Calculated properties

When Bi1 Br3 Li4 S2 [P3m1] is calculated with HSE06, the calculated smallest direct band-gap energy E_g,dir is 2.52 eV.
We ran HSE06 on Sr3MgSiP4 [C2] and found that its calculated smallest direct band-gap energy E_g,dir is 2.07 eV.
When Cr1 Mn1 O6 Sb1 [P312] is calculated with PBE, the calculated smallest direct band-gap energy E_g,dir is 0.49 eV.
When magnesium fluorozirconate [P3̄1c] is calculated with r2SCAN0, the calculated smallest direct band-gap energy E_g,dir is 10.64 eV, the mass per unit volume is 3.57 g/cc and the signed distance to the hull of all other phases (positive above) is 19 meV atom⁻¹.
When I6 Lu1 Tl3 [C2] is calculated with HSE06, the calculated smallest direct band-gap energy E_g,dir is 3.72 eV.
We ran HSE06 on Ba2 Br1 Sb1 [R3̄m] and found that its calculated smallest direct band-gap energy E_g,dir is 1.57 eV.
We ran HSE06 on Li3TeS3Cl [R3m] and found that its calculated smallest direct band-gap energy E_g,dir is 3.42 eV.
We ran HSE06 on Ca2 Cd1 O6 Te1 [P2₁/c] and found that its calculated smallest direct band-gap energy E_g,dir is 3.77 eV. Measurements on it find a band gap of 3.9 eV (powder, diffuse reflectance).